DFT results

Experiment gives SnO2 (P42/mnm) a volume of 11.91 Å³/atom (diffraction). According to MACE-MPA-0 (machine-learned potential), rutile stannic oxide [P4_2/mnm, tetragonal] has a cell volume per atom of 12.5 Å³/atom.

According to r2SCAN, Ta2NbCN2 [Amm2, orthorhombic] has a formation energy per atom of -1.06 eV per atom.